With PET-OMat-S (machine-learned potential), we obtain for rock-salt stannous telluride in Fm-3m, No. 225 (+2% biaxial strain parallel to (001)) an atomic volume of 34.1 Å3/atom. Measurements on unstrained SnTe (Fm-3m) find a volume of 31.45 Å³/atom (diffraction).
Calculations on SnGeS2 in Cm (-0.75% biaxial strain in the (001) plane) with r2SCAN meta-GGA (remark: doubtful: it relaxed to a cell whose proportions differ from the given one's by over 8%) yield an atomic volume of 23.1 Å3/atom.
Calculations on ZnHg3S3Te in Pmm2 with DFT (PBEsol) yield an atomic volume of 21.1 Å3/atom.
With PET-OMat-S (machine-learned potential), we obtain for FePt3Ni2 in Pmmm, No. 47 an atomic volume of 13.6 Å3/atom.
With DFT-LDA, we obtain for platinum disulphide (PtS2) in P-3m1, No. 164 an atomic volume of 16.7 Å3/atom. Experimentally, it has a volume of 18.26 Å³/atom (diffraction).
Calculations on rock-salt titanium(III) nitride with DFT (PBE) yield an atomic volume of 9.6 Å3/atom. Experiment gives it a volume of 9.51 Å³/atom (diffraction).
With r2SCAN+D4, we obtain for GaAlP2 in R3m, No. 160 (+1.2% biaxial strain parallel to (0001)) an atomic volume of 20.6 Å3/atom.
Calculations on 4H-germanium (-3% biaxial strain parallel to (0001)) with rSCAN yield an atomic volume of 21.8 Å3/atom. Experimentally, unstrained Ge (Fd-3m) has a volume of 22.63 Å³/atom (diffraction).